Simulation summary

## Y2Ni6AlTl3 [C2/m]
DFT-r2SCAN results
volume: 17.0 Å³ per atom

## Ti4MnRh3 [P4/mmm]
DFT-r2SCAN results
volume: 14.2 Å³ per atom

## FeAg4Pd2Cu2 [Cm]
MACE-MPA-0 (machine-learned potential) results
volume: 15.5 Å³ per atom

## orthorhombic BeSiAs2 [No. 31]
DFT-r2SCAN results
volume: 19.1 Å³ per atom

## cubic La6NiSn2 [No. 225]
r2SCAN+rVV10 results
volume: 30.4 Å³ per atom

## In8Se3S [Cm]
DFT-r2SCAN results
volume: 26.3 Å³ per atom

## tetragonal PdAg8 [No. 139]
EAM (force field) results
volume: 16.8 Å³ per atom

## orthorhombic Cd2STe [No. 31]
DFT-r2SCAN results
volume: 29.9 Å³ per atom

## tetragonal MgCu2GeO4 [No. 82]
DFT-PBEsol results
volume: 11.7 Å³ per atom

## rhombohedral SrSn2As2 [No. 166]
DFT-r2SCAN results
volume: 28.0 Å³ per atom
observed: volume 27.27 Å³/atom (diffraction)

## hexagonal Ba5Zn3Cd3 [No. 187]
DFT-PBEsol results
volume: 31.8 Å³ per atom

## V4Al3 [I4/mmm]
DFT-r2SCAN results
volume: 14.2 Å³ per atom

## monoclinic MgHg2Se3 [No. 8]
PET-OMat-S+D3(BJ) (machine-learned potential) results
volume: 28.2 Å³ per atom

## tetragonal Nb3VCr2Co2 [No. 107]
DFT-r2SCAN results
remark: doubtful: a missing or small moment may come from starting with too little spin, or none
volume: 13.8 Å³ per atom

## orthorhombic Ru2Ag3AuO10 [No. 25]
r2SCAN+D3(BJ) results
volume: 14.6 Å³ per atom

## KGeF2I [P21/m]
SevenNet-0+D3(BJ) (machine-learned potential) results
remark: doubtful: it relaxed to a cell whose proportions differ from the given one's by over 8%
volume: 26.4 Å³ per atom

## tetragonal Al2PBi [No. 122]
DFT-r2SCAN results
volume: 25.5 Å³ per atom

## orthorhombic K2TeI3Br [No. 42]
DFT-PBEsol results
volume: 40.9 Å³ per atom

## Cs2CuAuI6 [I4/mmm]
DFT-HSE06 results
volume: 43.6 Å³ per atom

## Au6Ag2Ge [Cmmm]
DFT-PBEsol results
volume: 17.3 Å³ per atom

## rhombohedral MgLaAu4Zn2 [No. 166]
DFT-r2SCAN results
volume: 19.5 Å³ per atom

## trigonal Sc2S3 [No. 164]
r2SCAN+D3(BJ) results
volume: 21.4 Å³ per atom

## tetragonal Fe3Pt2Ni [No. 123]
DFT-r2SCAN results
volume: 13.1 Å³ per atom

## Hf2TiCu3Ga3 [Amm2]
DFT-r2SCAN results
volume: 15.3 Å³ per atom

## monoclinic La4ZrSc3Bi2Sb2 [No. 5]
PET-OMat-S (machine-learned potential) results
volume: 29.4 Å³ per atom

## Y3Zn2Ga [P4/mmm]
DFT-PBEsol results
volume: 21.9 Å³ per atom

## monoclinic CuGaBr4 [No. 5]
DFT-r2SCAN results
volume: 29.8 Å³ per atom

## tetragonal Sr2SbBr [No. 141]
DFT (LDA) results
volume: 33.4 Å³ per atom

## monoclinic InAl4GaTe3Se3 [No. 8]
rev-vdW-DF2 results
volume: 29.2 Å³ per atom

## rhombohedral Mg3V2O8 [No. 166]
SevenNet-l3i5 (machine-learned potential) results
volume: 11.6 Å³ per atom

## trigonal Al4PAs3 [No. 156]
DFT-HSE06 results
volume: 22.3 Å³ per atom

## monoclinic Co3NiCu10 [No. 5]
DFT-PBEsol results
volume: 11.0 Å³ per atom